Calculated properties

crystal & space group & case & method & remark & result & expt. \\
\hline
Hf₃Pb₃C₄Ge₂ & #25 & - & PET-OMAD-S (machine-learned potential) & - & heat of formation 0.7 eV per atom & - \\
KPbGeO₃F & #187 & - & PBEsol & - & heat of formation -1.5 eV per atom & - \\
Al₅SeP₄ & #166 & - & HSE06 & - & heat of formation -0.5 eV per atom & - \\
Mo₁₀B₄AsP & #97 & +1% [100] uniaxial strain & r2SCAN & - & density of electronic states g(E) within roughly 0.4 eV on either side of the Fermi level 0.642 states/eV per atom; E_strain 1.321 meV/atom; σ_uniaxial (tensile > 0) 3.221 GPa & - \\
MgYCu₄ & #216 & - & PBEsol & - & bulk modulus B0 104 GPa & - \\
Li₂MgSnS₄ & #7 & - & r2SCAN & - & average Mg-site bond length (4 nearest neighbors) 2.446 Å & - \\
CaLaCo₄As₄ & #123 & - & PBEsol & - & frequency of the lowest Γ-point optical mode (negative values denote imaginary frequencies) 72.29 cm^-1 & - \\
CaIn₂Sb & #123 & - & PET-MAD-S 1.6 (machine-learned potential) & without LO-TO splitting & maximum zone-center phonon frequency (no LO-TO splitting) 179 cm^-1 & - \\
Cu₂FeAlO₄ & #164 & - & PBEsol & - & magnetic moment 0.1 Bohr magnetons per atom & - \\
VCo₂Pt & #123 & - & AM05 & - & density of electronic states g(E) within roughly 0.2 eV on either side of the Fermi level 0.719 states/eV per atom; mean Fermi velocity ⟨vF⟩ 2.688 10⁵ m/s; spin polarisation of the electronic states near the Fermi level -9.40 %; maximum atom-resolved spin moment 0.448 μB & - \\
ZrSeTe & #24 & +0.5% [010] uniaxial strain & evGW0@r2SCAN & - & onset energy of strong light absorption (abs. coeff. 10/μm) 2.835 eV; reflectance R at λ = 589 nm 21.64 %; real part of the complex refractive index at 589 nm 2.740; 589 nm extinction coefficient 0.000; real part of the complex refractive index at 193 nm 1.462; 193 nm extinction coefficient 1.522 & - \\
Cd₅S₂Se₃ & #139 & -1.2% [001] uniaxial strain & PBEsol & - & cell volume per atom 21 Å³/atom & - \\
PbMgSn₂S₄ & #65 & - & PBEsol & without LO-TO splitting & maximum zone-center phonon frequency (no LO-TO splitting) 241 cm^-1 & - \\
C₃H₁₂AlN & #160 & at 2 gigapascals & r2SCAN+D3(BJ)-ATM & - & computed Eg (direct) 6.004 eV & - \\
Ta₂O₅ (tantalum pentoxide) & #65 & relaxed from Cmmm & MACE-MPA-0 (machine-learned potential) & - & cell volume per atom 14 Å³/atom & Ta2O5 (Pmmm): volume 12.73 Å³/atom (diffraction) \\
RuSn₂ & #140 & -1.6% [100] uniaxial strain & PET-OMat-S (machine-learned potential) & - & cell volume per atom 20 Å³/atom & unstrained RuSn2 (I4/mcm): volume 19.37 Å³/atom (diffraction) \\